First-principles data

Calculations on rhombohedral Ni5PdSe2Te6 (R3m, rhombohedral) (at a pressure of 0.5 GPa) with DFT (r2SCAN) yield a volume of 21.0 Å³/atom. Calculations on cubic CoTa (Pm-3m, cubic) (biaxially strained by -2% in the (001) plane) with EAM (force field) (remark: not the ground state) yield a volume of 14.2 Å³/atom. Calculations on tetragonal carbon dioxide (P42/mnm, tetragonal) (at a pressure of 4 GPa) with r2SCAN+D3(BJ) yield a volume of 11.3 Å³/atom. Experimentally, CO2 (Pa-3) at ambient pressure has a volume of 14.82 Å³/atom (150 K, diffraction). Calculations on rhombohedral AuScTe2 (R-3m, rhombohedral) with DFT-PBEsol yield a volume of 25.3 Å³/atom. With r2SCAN+D3(BJ), we obtain for Ta2WMoSe8 (P-6m2) (-0.8% uniaxial strain along [11-20]) a volume of 21.2 Å³/atom. Calculations on tetragonal AsLi2S4Tl (I-42m, tetragonal) (biaxially strained by +1.5% in the (100) plane) with hybrid DFT (HSE06) yield a volume of 23.2 Å³/atom. Calculations on Sr3MoO6 (P21/c) with DFT (r2SCAN) yield a volume of 14.8 Å³/atom. With DFT-PBEsol, we obtain for cubic potassium hexachlorotantalate(IV) (Fm-3m, cubic) (biaxially strained by +0.5% in the (110) plane) a volume of 25.9 Å³/atom. As measured, unstrained K2TaCl6 (Fm-3m) has a volume of 27.72 Å³/atom (293 K, diffraction). With PET-MAD-S 1.6+D3(BJ) (machine-learned potential), we obtain for monoclinic C4H9NO4Se (Pc, monoclinic) (at a pressure of 3 GPa) a volume of 8.4 Å³/atom. With DFT-PBEsol, we obtain for La4RuNi3 (Pmm2) a volume of 21.7 Å³/atom. With GFN1-xTB (tight binding), we obtain for trigonal Mo2Pt2Se7Te (P3m1, trigonal) a volume of 19.1 Å³/atom. Calculations on La5Sn2O12 (C2/m) with r2SCAN+rVV10 yield a volume of 15.7 Å³/atom. Calculations on tetragonal dicobalt boride (I4/mcm, tetragonal) (ferromagnetic) with N12 yield a volume of 8.6 Å³/atom. Experimentally, Co2B (I4/mcm) has a volume of 8.85 Å³/atom (diffraction). Calculations on orthorhombic AlCu2InSe4 (Fmm2, orthorhombic) with PET-OMat-S (machine-learned potential) yield a volume of 23.7 Å³/atom. With SevenNet-l3i5 (machine-learned potential), we obtain for tetragonal TaTi (P4/nmm, tetragonal) (biaxially strained by -1.5% in the (100) plane) a volume of 17.6 Å³/atom. With AM05, we obtain for Zr2Ni3Cu3 (R32) a volume of 13.3 Å³/atom. Calculations on triclinic F5O2Pd (P1, triclinic) (+1.2% uniaxial strain parallel to [001]) with r2SCAN+D3(BJ) yield a volume of 12.3 Å³/atom. With SevenNet-0 (machine-learned potential), we obtain for La4AsS7 (P-4m2) a volume of 22.9 Å³/atom. With PET-MAD-S 1.6 (machine-learned potential), we obtain for trigonal CuIn5Pd4 (P3m1, trigonal) (biaxially strained by -1% in the (0001) plane) a volume of 18.4 Å³/atom. With DFT-PBEsol, we obtain for monoclinic Ag2PtSn4 (C2/m, monoclinic) a volume of 21.9 Å³/atom. Calculations on CaCuAsF (P4/nmm) (-0.5% uniaxial strain along [100]) with DFT (r2SCAN) yield a volume of 16.3 Å³/atom. With r2SCAN+D3(BJ)-ATM, we obtain for triclinic C10H12Cl2AgN4O2 (P-1, triclinic) (at a pressure of 1.5 GPa) a volume of 9.6 Å³/atom. Calculations on triclinic AsP2SbSn2Zn2 (P1, triclinic) with DFT-PBEsol yield a volume of 24.9 Å³/atom. Calculations on rhombohedral CCl6In4O (R3m, rhombohedral) with HSE06+D3 yield a volume of 31.4 Å³/atom.